Computed values

## tetragonal SiS2 [I-42d], -0.8% biaxial strain in the (001) plane
DFT-PBE results
(001) out-of-plane strain: 0.797 %

## AgTaO3 [R-3c], +4.5% uniaxial strain along [1-100]
DFT (LDA) results
remark: doubtful
hole effective mass (harmonic mean over directions): 1.601 m0

## InGaS2 [R3m]
MACE-MPA-0+D3(BJ) (machine-learned potential) results
frequency of the lowest Γ-point optical mode (negative values denote imaginary frequencies): 65.59 cm^-1

## akimotoite (MgSiO3)
DFT-PBEsol results
length of lattice vector a: 4.763 Å
lattice parameter c: 13.61 Å
ρ: 3.741 g/cm3
avg. NN distance rNN: 1.824 Å
observed: a = 4.72, c = 13.52 Å (ilmenite), density 3.8 g/cm³ (ilmenite, 298 K)

## HfZrGe2O8 [I-4], +1% biaxial strain in the (001) plane
DFT-PBE results
(001) out-of-plane strain: -0.813 %

## Sc2TeSe [P3m1], +1.6% biaxial strain in the (0001) plane, other dimensions held
PBE+D3(BJ) results
strain-induced change in total energy: 4.281 meV atom⁻¹
direction-averaged in-plane stress σip (positive for tension): 1.773 GPa

## Zr2CN [R-3m]
PW91 results
remark: doubtful: it includes the strain energy of another functional's geometry
ΔE vs. P-3m1 order: -28.08 meV atom⁻¹

## Ge3Si3N8 [C2], +1.6% biaxial strain in the (001) plane, other dimensions held
DFT-PBEsol results
electron effective mass: 0.33 m0

## CdZnTe2 [P3m1], at 6 GPa
bond-order (force field) results
frequency of the lowest Γ-point optical mode (negative values denote imaginary frequencies): 61.52 cm^-1

## Fe2PtNi9 [Cmmm], -0.8% uniaxial strain along [100]
PET-OMat-S (machine-learned potential) results
average volume per atom: 11.4 A^3/atom

## MgCd2STe2 [Imm2]
HSE06@PBE results
calculated lowest direct band-gap energy E_dir: 1.565 eV

## GeBiSbS4 [I-4m2]
PET-OMat-S (machine-learned potential) results
formation energy per atom: -0.17 eV/atom

## Mg3ZnO4 [P3m1]
DFT (LDA) results
average volume per atom: 11.5 A^3/atom

## Ti7NiSi8 [Pm], +2.4% biaxial strain in the (001) plane
DFT (LDA) results
DOS near EF (about ±0.4 eV): 0.634 states/eV per atom

## In3Al2As2Sb3 [Imm2], -3% uniaxial strain along [001]
DFT-PBE results
longest In–X distance (X = first-shell neighbor): 2.821 Å
strain averaged over the two transverse directions: 1.019 %

## IrCuAl6 [P-6m2], at 2.5 GPa
revTPSS results
DOS near EF (about ±0.2 eV): 0.314 states/eV per atom

## InB3N4 [P-6m2]
PBE+D3(BJ) results
remark: doubtful
lattice parameter c: 12.87 Å

## Nb2WTiO8 [Pm], +1.6% biaxial strain in the (001) plane
DFT (r2SCAN) results
remark: doubtful
strain-induced change in total energy: 4.543 meV atom⁻¹

## PdNiSi2 [Pmn21]
PET-OMat-S (machine-learned potential) results
remark: without LO-TO splitting
ω_max(Γ): 415 cm^-1

## TaW2ReS8 [P2/m]
r²SCAN+D3(BJ) results
ρ: 7.540 g/cm3
avg. NN distance rNN: 2.417 Å
length of lattice vector a: 5.602 Å
lattice parameter b: 3.237 Å
lattice parameter c: 12.18 Å
conventional unit cell angle β: 98.65 degrees

## Mn2ZnCuIn8 [P422]
DFT-PBEsol results
net magnetic moment μ: 0.01 μB/atom

## CuBiSeCl2 [Cmcm]
hybrid DFT (HSE06) results
calculated bandgap energy: 1.70 eV
observed: CuBiSeCl2 (Pnma): band gap 1.33 eV (powder, 300 K, diffuse reflectance)

## GdTiSb3 [Pbcm]
PBE+U results
length of lattice vector a: 13.15 Å
lattice parameter b: 6.286 Å
lattice parameter c: 6.144 Å

## Ca2Nb2O7 [Cmc21]
HSE06@PBE results
calculated lowest direct band-gap energy E_dir: 5.097 eV

## HfVN2 [P-6m2], +2.4% biaxial strain in the (0001) plane, other dimensions held
DFT-PBEsol results
remark: without LO-TO splitting
ω_max(Γ): 633 cm^-1

## Zr12MnCoTe4 [P-62m], +2% biaxial strain in the (0001) plane
DFT-PBE results
DOS near EF (about ±0.4 eV): 0.772 states/eV per atom

## InScO3 [P3m1]
DFT-PBEsol results
frequency of the lowest Γ-point optical mode (negative values denote imaginary frequencies): 134.3 cm^-1
mean clamped-ion dielectric constant: 5.183
isotropically averaged refractive index n(λ → ∞): 2.277
refractive index difference ne − no: -0.099

## ScSbSeSTe, ultrathin sheet, +1% biaxial strain in its plane
DFT-PBE results
electron effective mass: 0.34 m0

## δ-TaN [Fm-3m]
DFT (LDA) results
formation energy per atom: -1.30 eV/atom
observed: TaN (phase not stated): formation enthalpy -251 kJ/mol (single crystal, 298 K)

## Li2ThN2 [P-3], at 6 GPa
DFT (r2SCAN) results
calculated lowest direct band-gap energy E_dir: 2.731 eV

## phenacite-type Ge3N4
DFT (r2SCAN) results
formation energy per atom: -0.16 eV/atom
observed: Ge3N4 (phase not stated): formation enthalpy -63 kJ/mol

## C49 ZrSi2, +3.6% biaxial strain in the (001) plane, other dimensions held
PET-OMAD-S (machine-learned potential) results
strain-induced change in total energy: 33.54 meV atom⁻¹
direction-averaged in-plane stress σip (positive for tension): 8.532 GPa